Computed values

TaPt2 (space group Cmcm), +1.5% uniaxial strain along [100] / optB88-vdW / V/N 17 Å³/atom [experiment: unstrained TaPt2 (Cmcm): volume = 15.90 Å³/atom (diffraction)]
SnSi₃ (space group P3̄m1), +3% uniaxial strain along [0001] / PBEsol / strain energy per atom 9.682 meV/atom / σ_uniaxial (tensile > 0) 4.366 GPa
Zr₂Co₂Ag (space group Immm), +0.75% biaxial strain in the (001) plane / TM / magnetization M 0.2 μB/atom
NaAlSiO₄ (space group I4̄) / PBEsol / calculated E_gap 4.9 eV
Zr₂AsP (space group R3m) / HSE06 / density of states N(E) averaged over approximately EF ± 0.2 eV 0.119 states/eV per atom
NiAu₃ (space group P4/mmm), -4.5% biaxial strain in the (001) plane / LDA / density of states N(E) averaged over approximately EF ± 0.2 eV 0.624 states/eV per atom / mean Fermi velocity ⟨vF⟩ 5.166 10⁵ m/s
Ti₆TaSiC₄ (space group P6̄m2) / vdW-DF2 / ΔEf -0.7 eV per atom
InGaSb₂ (space group P2/m) / PBEsol / density of states N(E) averaged over approximately EF ± 0.2 eV 0.525 states/eV per atom / mean Fermi velocity ⟨vF⟩ 8.699 10⁵ m/s
Sn₇C (space group Pm), +3.6% shear strain between [001] and [010] / r2SCAN (remark: without LO-TO splitting) / top zone-centre optical mode 523 1/cm
CdHgSeTe (space group Pm), -0.8% uniaxial strain along [001] / sX-LDA / calculated E_gap 0.3 eV
La₃AlS (space group Pm3̄m) / PET-OMat-S (machine-learned potential) / V/N 33 Å³/atom
MgNbVO₂F₈ (space group Cm) / PBEsol+DMFT / largest lasting magnetic moment of any d shell in the paramagnetic regime 0.063 Bohr magnetons / maximum equal-time d-shell moment 1.374 Bohr magnetons
MgZn2O3 (space group Imm2) / mBEEF / calculated smallest direct gap 2.160 eV [experiment: MgZn2O3 (alloy, P63mc): band gap = 3.99 eV (film, optical transmission)]
AlNbO₄ (aluminum orthoniobate) (space group F4̄3m) / r2SCAN (remark: without LO-TO splitting) / top zone-centre optical mode 1043 1/cm
β-indium(II) selenide (space group P6₃/mmc), -0.5% uniaxial strain along [11-20] / rVV10 / V/N 31 Å³/atom
TaNb₃As₄O₄ (space group Cm) / HSE06 / V/N 20 Å³/atom
MgRuO₄ (space group P2/c) / PBEsol / V/N 11 Å³/atom
IrRh (space group I4₁/amd) / LAK / V/N 15 Å³/atom
InMnSn (space group P4/nmm) / PET-OMat-S (machine-learned potential) (remark: without LO-TO splitting) / top zone-centre optical mode 192 1/cm
LaGaAl (space group C2/m) / PBEsol / vL (polycrystal) 4.626 km s⁻¹ / S-wave velocity of the polycrystalline material 2.684 km s⁻¹ / Debye temperature from elastic wave velocities 313.9 K
Ni₂CuGa₃ (space group P3̄m1), on the lattice of Ni2CuAl3 / HSE06 / lowest zone-center optical phonon frequency (negative if imaginary) 88.19 1/cm
rocksalt strontium monoselenide (space group Fm3̄m), -3.6% biaxial strain in the (001) plane / r2SCAN / V/N 29 Å³/atom [experiment: unstrained SrSe (Fm-3m): volume = 30.23 Å³/atom (diffraction)]
Pb₃CdSe₂Te₂ (space group R3̄m) / HSE03 / average electron effective mass 0.16 mₑ
Ba₂Ag₂CoO₂Se₂ (space group I4/mmm) / PBEsol / magnetization M 0.3 μB/atom
KHI₂ (space group I4/mcm), -1.5% biaxial strain in the (001) plane / r2SCAN / V/N 34 Å³/atom
Ca₄Cu₂SbAsBi₂ (space group Cm) / LDA (remark: doubtful: it includes the strain energy of another functional's geometry) / ΔEf -0.7 eV per atom
InAl₃N₂P₂ (space group P3m1) / HISS / S-wave velocity of the polycrystalline material 4.108 km s⁻¹ / Debye temperature from elastic wave velocities 539.0 K
Sc₂CuSn (space group P4/mmm) / PBEsol / V/N 19 Å³/atom
Be₃HgZn₂Te₆ (space group P3m1) / PBEsol / V/N 26 Å³/atom
SrSbAs (space group P3m1), on the lattice of BaSbAs / PBEsol (remark: doubtful) / mean Fermi velocity ⟨vF⟩ 5.793 10⁵ m/s / ρ0λ along c 108.3 10⁻¹⁶ Ω m²
GeC₂N₄ (space group Pn3̄m) / HSE06 / calculated smallest direct gap 5.669 eV
CoAuSn₂ (space group P3̄m1) / r2SCAN / product of resistivity and electron mean free path in the ab plane 7.943 10⁻¹⁶ Ω m² / ρ0λ along c 25.62 10⁻¹⁶ Ω m²